Computed values

AlGa₃In₃As₇ [P1, triclinic], neutral Al on the Ga site (Al_Ga) (site 2 of 3), 28 atoms/cell
functional: r2SCAN+D4
calculated maximum gap around the Fermi energy: 0.696 eV
calculated HOMO-LUMO gap: 0.696 eV

Hg₆BeTe₇ [R3, rhombohedral], neutral Te-site vacancy (V_Te) (site 2 of 3), 28 atoms/cell
functional: DFT-HSE06
calculated maximum gap around the Fermi energy: 1.091 eV
calculated HOMO-LUMO gap: 1.091 eV

MgCu2SiSe4 [Pmn21], Rh substituting for Si, 1 in 4
functional: DFT-HSE06
calculated maximum gap around the Fermi energy: 0.793 eV
calculated HOMO-LUMO gap: 0.634 eV
M_tot per cell: 1 μ_B
max. atomic spin moment m_s: 0.511 μ_B

Cu2CrS4, neutral Cr vacancy in a sheet, 28-atom cell
functional: DFT-HSE06
remark: doubtful
calculated maximum gap around the Fermi energy: 0.752 eV
calculated HOMO-LUMO gap: 0.752 eV

MoRaF₆ [R-3m, rhombohedral], O substitutional on F (O_F), 1-in-18 replacement
functional: r2SCAN0
remark: doubtful: the cells may differ in a second way, such as a distortion that only some of them made, so their differences needn't come from the stated change
calculated maximum gap around the Fermi energy: 3.452 eV
calculated HOMO-LUMO gap: 3.452 eV

AuLaS₂ [Pbcm, orthorhombic]
functional: optB86b-vdW
calculated maximum gap around the Fermi energy: 1.311 eV
calculated HOMO-LUMO gap: 1.311 eV

HfCu₃Cs₂F₁₂ [R-3m, rhombohedral]
functional: DFT-r2SCAN
remark: not the ground state
calculated maximum gap around the Fermi energy: 1.882 eV
calculated HOMO-LUMO gap: 1.278 eV

ThBaP₂O₈ [C2/c, monoclinic]
functional: CAM-B3LYP
calculated maximum gap around the Fermi energy: 11.01 eV
calculated HOMO-LUMO gap: 11.01 eV

Al₇P₃As₄ [R3m, rhombohedral], Cd substitutional on Al (Cd_Al) (site 2 of 7), 1-in-21 replacement
functional: PBEsol+D3
calculated maximum gap around the Fermi energy: 1.131 eV
calculated HOMO-LUMO gap: 0.000 eV

chalcopyrite CuBS₂
functional: DSH
calculated maximum gap around the Fermi energy: 3.147 eV
calculated HOMO-LUMO gap: 3.147 eV
expt.: optical gap 3.61 eV (at an unstated temperature, by diffuse reflectance, on a powder)

Au₂MgO₄ [C2/c, monoclinic], neutral Au-site vacancy (V_Au), 28 atoms/cell
functional: DD-RSH-CAM
calculated maximum gap around the Fermi energy: 1.210 eV
calculated HOMO-LUMO gap: 1.210 eV
M_tot per cell: 3 μ_B
max. atomic spin moment m_s: 0.869 μ_B

Hg₂Cd₂SeTe₃ [P-4m2, tetragonal], Al substitutional on Hg (Al_Hg), 12.5% Al-doped
functional: DFT-HSE06
calculated maximum gap around the Fermi energy: 0.542 eV
calculated HOMO-LUMO gap: 0.000 eV

chalcopyrite copper gallium ditelluride, Pt substitutional on Cu (Pt_Cu), 1-in-8 replacement
functional: DFT-HSE06
calculated maximum gap around the Fermi energy: 0.819 eV
calculated HOMO-LUMO gap: 0.000 eV
expt.: undoped CuGaTe2 (chalcopyrite, I-42d): band gap 1.23 eV

YScIn2N4 [P2/m], neutral Y-on-Sc antisite, 32-atom cell
functional: HLE17
calculated maximum gap around the Fermi energy: 2.103 eV
calculated HOMO-LUMO gap: 2.103 eV

Cd2HgZnSe4 [Amm2], Sb substituting for Cd, 1 in 8
functional: DFT-r2SCAN
calculated maximum gap around the Fermi energy: 0.794 eV
calculated HOMO-LUMO gap: 0.000 eV

GeBrAt [P3m1, trigonal], neutral At on the Br site (At_Br), 27 atoms/cell
functional: rVV10
calculated maximum gap around the Fermi energy: 1.323 eV
calculated HOMO-LUMO gap: 1.323 eV

Li2SrSnSe4 [I-42m], neutral Li interstitial, 32-atom cell
functional: DFT-HSE06
calculated maximum gap around the Fermi energy: 2.377 eV
calculated HOMO-LUMO gap: 0.000 eV

Na3TeF [Pm-3m], I substituting for Te, 1 in 8
functional: PBEsol+D3
calculated maximum gap around the Fermi energy: 1.976 eV
calculated HOMO-LUMO gap: 0.000 eV

thorium nitride fluoride [R-3m, rhombohedral], Ta substitutional on Th (Ta_Th), 1-in-8 replacement
functional: DFT-HSE06
calculated maximum gap around the Fermi energy: 2.582 eV
calculated HOMO-LUMO gap: 0.949 eV
M_tot per cell: 1 μ_B
max. atomic spin moment m_s: 0.036 μ_B
expt.: undoped ThNF (R-3m): band gap 3.0 eV (approximate experimental value)

silicon(IV) oxide [P6₃22, hexagonal], Mg substitutional on Si (Mg_Si), 1-in-12 replacement
functional: DSH
calculated maximum gap around the Fermi energy: 5.188 eV
M_tot per cell: 2 μ_B
max. atomic spin moment m_s: 0.559 μ_B
expt.: undoped SiO2 (amorphous, fused silica): band gap 9.0 eV (298 K)

BaNiO3 [P63mc], Ti substituting for Ni, 1 in 6
functional: DD-r2SCANH
calculated maximum gap around the Fermi energy: 3.536 eV
calculated HOMO-LUMO gap: 3.536 eV

dilithium cuprate [C2/m, monoclinic], N substitutional on O (N_O), 1-in-12 replacement
functional: optPBE-vdW
remark: doubtful: the moment doesn't fit the electron count, so bands are partly filled on this k-mesh
calculated maximum gap around the Fermi energy: 1.656 eV
calculated HOMO-LUMO gap: 0.000 eV

PbAg₂Br₄ [C2/m, monoclinic]
functional: revTPSS
calculated maximum gap around the Fermi energy: 2.502 eV
calculated HOMO-LUMO gap: 2.502 eV

Zn₅Hg₂S₆Se [Cm, monoclinic], N substitutional on S (N_S) (site 1 of 6), 16.7% N-doped
functional: DFT-HSE06
remark: doubtful: the k-mesh, or the interpolation on it, may be too coarse
calculated maximum gap around the Fermi energy: 1.207 eV
M_tot per cell: 0.111 μ_B
max. atomic spin moment m_s: 0.147 μ_B